A two-dimensional structure of BiSb3Se4Te2 (Cm) (3 layers) was studied in PET-OMat-S+D3(BJ) (machine-learned potential), where its cleavage energy equals 0.4 J/m².
Within r²SCAN, Ga substituting for Ti (site 2 of 2) in La4Ti3O12 (R-3) (1 in 6) is found to have a theoretical largest eigenvalue gap in the neighborhood of the Fermi level of 3.187 eV and a theoretical energy gap between occupied and unoccupied states of 0.032 eV. Experimentally, undoped La4Ti3O12 (R-3) has a band gap of 3.9 eV (powder, diffuse reflectance).
MgN2Zr(001) (Pnma) (11.1 Å film) was studied in optB86b-vdW, where its IP equals 3.8 eV.
Within GGA-PBEsol, the S_N defect (site 2 of 5) in Al4AsGa2N5 (Cm) (1 in 10) is found to have a substitutional energy of 1.0 eV.
Within LDA, the As_Bi^{0} defect (3-fold site) in As2Bi4S3 (P-3m1) (36-atom cell, from the pure elements) (remark: doubtful: it includes the strain energy of another functional's geometry) is found to have a defect formation energy of 0.8 eV.
Within GGA-PBEsol, Ni2Pd (Immm) is found to have an electronic density of states near the Fermi level (within about 0.4 eV) of 1.484 states/eV per atom, a spin polarisation of the electronic states near the Fermi level of -63.18 %, a G_H of 82.88 GPa, a Hill-averaged Young's modulus of 220.2 GPa, a largest single-site spin moment (m_max) of 0.724 μB and a Hill-averaged Poisson ratio of 0.328.
Within HSE06, the V_Au^{0} defect (next to 2 Ag, 3 Au and 7 Zn) in Ag2Au5Zn5 (C2/m) (36-atom cell) is found to have an electronic density of states near the Fermi level (within about 0.4 eV) of 0.248 states/eV per atom.
Within r²SCAN, CN2Nb6(10-10) (P-31m) (4.6 Å film) is found to have an E_vac − E_F of 3.4 eV.
Within WC, Au4La2Ni3 (Fmmm) (remark: doubtful: it includes the strain energy of another functional's geometry) is found to have a formation energy of -0.5 eV atom⁻¹.
Within GGA-PBEsol, the (010) surface of MgLu2TiO6 (P21/c) (5.5 Å film) is found to have an IP of 5.8 eV.
CaIn4Zn(110) (Cmcm) (4.3 Å film) was studied in HSE06, where its electronic density of states near the Fermi level (within about 0.2 eV) equals 0.365 states/eV per atom.
The Si_Ag defect (site 1 of 2) in 4H hexagonal silver (1 in 36) was studied in r²SCAN, where its electronic density of states near the Fermi level (within about 0.4 eV) equals 0.262 states/eV per atom.
BrF2NaSn (P21/m) was studied in GGA-PBEsol, where its volume equals 20 Å^3/atom.
Within r²SCAN, BLaNRh(001) (P4/nmm) (14.9 Å film) is found to have a surface energy γ of 1.0 J/m².
The Ta_Mo defect in MoN4TiV2 (P3m1) (1 in 4) was studied in HSE06, where its electronic density of states near the Fermi level (within about 0.4 eV) equals 0.261 states/eV per atom.
Within HSE06, Br4CaK2(100) (C2/m) (6.1 Å film) is found to have a theoretical band gap of 5.3 eV.
V8W (I4/mmm) was studied in MACE-MPA-0 (machine-learned potential), where its c44 equals 22.29 GPa, its Hill-averaged Poisson ratio equals 0.411, its speed of sound (longitudinal, polycrystalline) equals 5.567 km/s, its shear sound speed (polycrystalline) equals 2.168 km/s and its elastic-constant Debye temperature T_D equals 306.1 K.
RuWNiCuAl4 (Fmm2) was studied in GGA-PBEsol, where its electronic density of states near the Fermi level (within about 0.4 eV) equals 0.358 states/eV per atom, its G_H equals 82.56 GPa, its Hill-averaged Young's modulus equals 213.7 GPa, its maximum phonon frequency at Γ (simulation cell) equals 398.8 cm-1, its Hill-averaged Poisson ratio equals 0.294 and its speed of sound (longitudinal, polycrystalline) equals 5.941 km/s.
Within r²SCAN, Al4Mn5Ta (P4/mmm) (remark: doubtful) is found to have a lowest optical-branch frequency at the BZ center (negative for an imaginary mode) of 77.05 cm-1.
Within SevenNet-l3i5+D3(BJ) (machine-learned potential), P substituting for Sn in ZnSnSb2 (I-42d) (1 in 8) is found to have a substitutional energy of 0.6 eV.
The Nb_V defect (13-fold site) in divanadium phosphide (Pnma) (6.25% Nb) was studied in r2SCAN-L, where its electronic density of states near the Fermi level (within about 0.4 eV) equals 0.800 states/eV per atom.
Within r2SCAN+SOC, the (11-20) surface of NiAs-type ScTe (P63/mmc) (14.1 Å film) (remark: doubtful: it includes the strain energy of another functional's geometry) is found to have a surface energy γ of 0.8 J/m².
RbAg3Br6 (P1) was studied in HSE06, where its theoretical largest eigenvalue gap in the neighborhood of the Fermi level equals 2.487 eV.
Within r²SCAN, the Hf_i^{0} defect in HfRaS3 (Pm) (30-atom cell) (remark: doubtful: the moment doesn't fit the electron count, so bands are partly filled on this k-mesh) is found to have a net spin magnetisation per cell of 1.109 μB and a largest single-site spin moment (m_max) of 0.581 μB.